DFT results

Formula, Space group, System, expt., Functional, Remark, Result
hexagonal Hg2NCl, P6_3/mmc, -, -, hybrid DFT (HSE06), -, unit-cell edge length a 6.607 Å; lattice parameter c 11.24 Å; crystal density 7.044 g cm⁻³; average nearest-neighbour interatomic distance 2.372 Å; average distance from Cl to its 6 nearest neighbors 3.350 Å
cubic ScTaRuIr, F-43m, "substitutional Hf on the Ta site (HfTa), sublattice concentration 1/8", -, DFT (r2SCAN), -, unit-cell edge length a 6.370 Å; average distance from the dopant site to its 8 nearest neighbors 2.796 Å; volume change per atom 0.534 %
NaCl-type scandium monoselenide, -, "substitutional Pt on the Sc site (PtSc), sublattice concentration 1/16", -, DFT (r2SCAN), -, unit-cell edge length a 5.500 Å; average distance from the dopant site to its 6 nearest neighbors 2.583 Å; volume change per atom 2.140 %
In2GaP2Sb, Cm, "Mg substituting for In (next to 3 P and 1 Sb), 1 in 12", -, DFT (r2SCAN), -, unit-cell edge length a 14.03 Å; b-axis length 4.117 Å; lattice parameter c 6.049 Å; average distance from the dopant site to its 4 nearest neighbors 2.592 Å; volume change per atom -0.628 %
Ga6Al2As3Sb5, Pm, -, -, DFT-PBEsol, -, unit-cell edge length a 10.28 Å; b-axis length 4.219 Å; lattice parameter c 10.30 Å
SrSn2Te3, Immm, -, -, hybrid DFT (HSE06), -, unit-cell edge length a 4.589 Å; b-axis length 6.469 Å; lattice parameter c 13.83 Å; crystal density 5.725 g cm⁻³; average nearest-neighbour interatomic distance 3.207 Å; smallest interatomic separation 3.194 Å
sodium cyanide phase III, -, -, "a = 3.621, b = 5.446, c = 4.823 Å (5 K, neutron powder diffraction, on the paper's own axes)", DFT (r2SCAN), -, unit-cell edge length a 3.604 Å; b-axis length 5.397 Å; lattice parameter c 4.851 Å
rutile-like cobalt dicyanamide, -, -, "a = 5.975, b = 7.043, c = 7.404 Å (123 K, diffraction, on the paper's own axes)", DFT (r2SCAN), -, unit-cell edge length a 6.739 Å; b-axis length 6.749 Å; lattice parameter c 7.082 Å
Zn6S3Se2Te, Cm, -, -, hybrid DFT (HSE06), -, unit-cell edge length a 14.75 Å; b-axis length 3.984 Å; lattice parameter c 9.506 Å
monoclinic potassium germyl, P2_1/m, "substitutional In on the Ge site (InGe), sublattice concentration 1/6", -, hybrid DFT (HSE06), -, unit-cell edge length a 4.853 Å; b-axis length 5.490 Å; lattice parameter c 7.039 Å; average distance from the dopant site to its 3 nearest neighbors 1.798 Å; volume change per atom 1.916 %
monoclinic Hf3Si3N8, C2, "substitutional Ga on the Si site (GaSi) (site 2 of 2), sublattice concentration 1/6", -, DFT (r2SCAN), -, unit-cell edge length a 9.469 Å; b-axis length 7.317 Å; lattice parameter c 6.583 Å; average distance from the dopant site to its 4 nearest neighbors 2.041 Å; volume change per atom 2.204 %
trigonal silver aluminum sulfide, P3m1, "substitutional Fe on the Ag site (FeAg), sublattice concentration 1/9", -, hybrid DFT (HSE06), -, unit-cell edge length a 3.517 Å; lattice parameter c 6.809 Å; average distance from the dopant site to its 4 nearest neighbors 2.507 Å; volume change per atom -0.828 %
hexagonal La3Co3Sb, P6_3/m, "substitutional Pb on the Sb site (PbSb), sublattice concentration 1/4", -, DFT (r2SCAN), "doubtful: the cells may differ in a second way, such as a distortion that only some of them made, so their differences needn't come from the stated change", unit-cell edge length a 9.679 Å; lattice parameter c 4.317 Å
orthorhombic TaPdTe5, Cmcm, -, "a = 3.693, b = 13.274, c = 15.602 Å (layered orthorhombic, single crystal, 296.02 K, single-crystal X-ray diffraction, on the paper's own axes)", r2SCAN+D3(BJ), -, unit-cell edge length a 3.717 Å; b-axis length 13.47 Å; lattice parameter c 15.57 Å; crystal density 7.885 g cm⁻³; average nearest-neighbour interatomic distance 2.727 Å; mean interlayer spacing ⟨d⟩ 6.734 Å
tetragonal Hf4SnGe, P4/mcc, "substitutional Al on the Ge site (AlGe), 25% Al doping", -, DFT (r2SCAN), -, unit-cell edge length a 6.764 Å; lattice parameter c 5.444 Å; average distance from the dopant site to its 10 nearest neighbors 2.811 Å; volume change per atom 0.612 %
orthorhombic In2GaAs2Sb, Pmm2, "substitutional Sn on the As site (SnAs) (site 3 of 4), sublattice concentration 1/8", -, DFT (r2SCAN), -, unit-cell edge length a 4.307 Å; b-axis length 4.311 Å; lattice parameter c 18.81 Å; average distance from the dopant site to its 4 nearest neighbors 2.774 Å; volume change per atom 1.728 %